Calculated properties

PET-OMat-S (machine-learned potential) run on Sn3Ge7 (tin germanide) in #160, biaxial ε_∥ = +1.5%, (0001) plane finished: energy relative to the unstrained cell = 3.727 meV/atom, mean in-plane stress, positive in tension = 1.417 GPa
PET-OMAD-S (machine-learned potential) run on alpha-molybdenum diboride, biaxial ε_∥ = -1%, (0001) plane (remark: without LO-TO splitting) finished: highest zone-center phonon frequency = 889 cm-1
vdW-DF-cx run on Pt2Pd2GeSi3 in Pm, -2.4% biaxial strain in the (001) plane, other dimensions held finished: density of states within about 0.2 eV of the Fermi level = 0.268 states/eV per atom
DFT-PBEsol run on Ag2CuIn intermetallic in #156, biaxial ε_∥ = -0.75%, (0001) plane finished: lattice constant a = 2.953 Å, lattice constant c = 17.82 Å, density = 9.726 g/cm³, mean distance to the nearest neighbour = 2.735 Å, shortest distance from Cu to its first shell of neighbours = 2.475 Å, longest distance from Cu to its first shell of neighbours = 2.953 Å
GW (G₀W₀@PBEsol) run on rutile magnesium fluoride, at p = 5 GPa finished: calculated band gap = 11.79 eV; vs experiment: MgF2 (P42/mnm) at ambient pressure: band gap = 12.4 eV (reflectance)
PBE+D3(BJ) run on Sb2Te3 in R-3m (remark: without LO-TO splitting) finished: highest zone-center phonon frequency = 168 cm-1; vs experiment: highest zone-centre phonon = 165 cm⁻¹ (rhombohedral, Raman spectroscopy)
DFT-r2SCAN run on hexagonal chromium disilicide finished: lowest optical phonon at the zone centre (negative if imaginary) = 209.3 cm⁻¹
DFT-PBEsol run on MgMn6Ga6 intermetallic in #191 (remark: doubtful) finished: volume = 13.7 Å³/atom